monoclinic B$_3$PAsSb (space group Cm, monoclinic) was studied in PBE+D3(BJ) (remark: doubtful: it includes the strain energy of another functional's geometry), where its ΔH$_f$ equals 0.00 eV atom⁻¹.

Within GGA-PBE, Ti4GeSi7 (space group C2) (+1.2% uniaxial strain along [001]) is found to have a d$_{max}$ from Ge to its first coordination shell of 2.812 angstrom and an avg. transverse strain ε$_T$ of -0.188 %.

Within GFN1-xTB (tight binding), rhombohedral AlGaPAs (space group R3m, rhombohedral) is found to have a volume per atom of 22.2 Å³/atom.

Within PET-OMat-S (machine-learned potential), HfSiCSn (space group P3m1) (remark: doubtful: the cell's symmetry or starting geometry may have kept it from a lower structure) is found to have a C$_{11}$ of 145.6 GPa, a C$_{12}$ of 63.33 GPa, a C$_{13}$ of 49.39 GPa, a C$_{33}$ of 270.9 GPa and a C$_{44}$ of -34.27 GPa.

Within GGA-PBEsol, Li2TaNbO6 (space group R3) (-1.5% biaxial strain in the (11-20) plane) is found to have a directionally averaged hole effective mass (harmonic mean) of 2.165 m_0, an E$_{strain}$ of 4.522 meV atom⁻¹ and a half-trace of the in-plane stress tensor (compression negative) of -4.343 GPa.

4H-ZnS (space group P6$_3$mc, hexagonal) (initialized in form 2 of P63mc) was studied in PET-OMAD-S (machine-learned potential), where its volume per atom equals 19.2 Å³/atom. When it is measured, the volume is 19.81 Å³/atom (4-layer polytype, diffraction).

Within SevenNet-0 (machine-learned potential), tetragonal TiHf$_2$O$_6$ (space group I4/mmm, tetragonal) is found to have a ΔH$_f$ of -3.28 eV atom⁻¹.

Within PET-OMat-S (machine-learned potential), WSi4C5 (space group R3m) (remark: without LO-TO splitting) is found to have an ω$_{max}$(Γ) of 851 cm-1.

orthorhombic Fe$_2$Sr$_3$O$_5$ (space group Immm, orthorhombic) was studied in r²SCAN, where its net magnetic moment μ equals 0.67 μB per atom.

Within HSE06@PBE, orthorhombic KSbO$_3$ (space group Pnma, orthorhombic) (remark: doubtful: a single step from semilocal orbitals may not be sound here) is found to have a theoretical band gap of 0.56 eV.

Within GGA-PBE, monoclinic Co$_5$Ca$_4$Sr (space group P2$_1$/m, monoclinic) is found to have a volume per atom of 23.2 Å³/atom.

orthorhombic Ta$_2$O$_5$ (space group Pbam, orthorhombic) (shear strain of +2.25% between the [010] and [100] directions) was studied in GGA-PBEsol (remark: doubtful), where its directionally averaged hole effective mass (harmonic mean) equals 5.774 m_0.

orthorhombic perovskite TiBaO$_3$ ((001) in-plane biaxial strain of -1.6%) was studied in GGA-PBE, where its E$_{strain}$ equals 6.882 meV atom⁻¹ and its half-trace of the in-plane stress tensor (compression negative) equals -5.175 GPa.

orthorhombic Pd$_3$Pt$_3$Fe$_2$ (space group Cmmm, orthorhombic) (at 20 GPa) was studied in r²SCAN, where its electronic density of states near the Fermi level (within about 0.2 eV) equals 0.651 states/eV per atom, its spin polarisation near the Fermi level equals -38.60 % and its maximum atom-resolved spin moment equals 3.449 Bohr magnetons.

orthorhombic SrCsBr$_3$ (space group Pnma, orthorhombic) ((001) in-plane biaxial strain of +3%, no out-of-plane cell relaxation) was studied in PBE0@PBE, where its theoretical band gap equals 6.20 eV.

Within LDA, tetragonal SnCuO$_2$ (space group P4mm, tetragonal) is found to have a theoretical band gap of 0.00 eV.

Within GGA-PBE, monoclinic Fe$_3$CoB$_4$ (space group Pm, monoclinic) ((010) in-plane biaxial strain of -2.4%) is found to have a theoretical band gap of 0.00 eV.

Within r²SCAN, a sheet of MnBr2 is found to have an ionization energy of 6.56 eV.

Within PBE+U, trigonal Cr$_2$Pb$_2$K$_2$O$_7$ (space group P$\bar{3}$, trigonal) is found to have a volume per atom of 18.9 Å³/atom.

monoclinic ZnMgGe$_2$O$_4$ (space group Cm, monoclinic) was studied in LDA (remark: doubtful: it includes the strain energy of another functional's geometry), where its ΔH$_f$ equals -1.61 eV atom⁻¹.

Within PET-OMAD-S (machine-learned potential), Ti4AlInN2 (space group P-6m2) is found to have a volume per atom of 13.4 Å³/atom.

Within GGA-PBEsol, FeSb (space group P63/mmc) (spins alternating (10-10) planes) is found to have a volume per atom of 16.9 Å³/atom.

rhombohedral NbCuO$_3$ (space group R$\bar{3}$c, rhombohedral) was studied in SevenNet-l3i5 (machine-learned potential), where its bulk elastic modulus equals 200 GPa.

monoclinic Zn$_3$GeO$_4$ (space group Cm, monoclinic) was studied in r²SCAN, where its theoretical smallest direct gap equals 1.020 eV.

Within PBE0+D3(BJ), InGa3As4 (space group R3m) is found to have a theoretical smallest direct gap of 1.054 eV. Experimentally, In0.25Ga0.75As (alloy, F-43m) has a band gap of 1.18 eV (film, strained on GaAs, optical measurement).

Within rev-vdW-DF2, Sn5Cu3O8 (space group P4mm) (-2.25% biaxial strain in the (001) plane) is found to have a volume per atom of 16.1 Å³/atom.

Within LDA, trigonal GeSe$_2$ (space group P$\bar{3}$m1, trigonal) is found to have an electronic density of states near the Fermi level (within about 0.2 eV) of 0.334 states/eV per atom and a Fermi velocity averaged over the Fermi surface of 3.465 10⁵ m/s.

Within GGA-PBE, wurtzite SiC ((10$\bar{1}$0) in-plane biaxial strain of +1.6%) is found to have an electron band mass of 0.37 m_0. In experiments on unstrained SiC (phase not stated), the electron mass is 0.6 m_e.

Within GGA-PBEsol, rhombohedral Co$_3$Pd (space group R$\bar{3}$m, rhombohedral) ((0001) in-plane biaxial strain of -1.5%) is found to have a net magnetic moment μ of 1.35 μB per atom.

tetragonal TiZrHfN$_3$ (space group I4mm, tetragonal) was studied in GGA-PBEsol, where its electronic density of states near the Fermi level (within about 0.2 eV) equals 0.344 states/eV per atom, its polarization-averaged intraband plasma energy equals 6.986 eV, its Drude ħω_p (ab-plane component) equals 7.970 eV, its ħω_p,c equals 4.402 eV, its bulk resistivity × MFP, directional mean equals 8.046 10⁻¹⁶ Ω m² and its product of resistivity and electron mean free path in the ab plane equals 6.413 10⁻¹⁶ Ω m².

Within GLLB-SC, cubic Cd$_4$Te$_3$Se (space group P$\bar{4}$3m, cubic) ((111) in-plane biaxial strain of +0.5%) is found to have a theoretical band gap of 1.08 eV.

rhombohedral GaScN$_2$ (space group R$\bar{3}$m, rhombohedral) was studied in GW (G₀W₀@PBE), where its theoretical smallest direct gap equals 4.052 eV.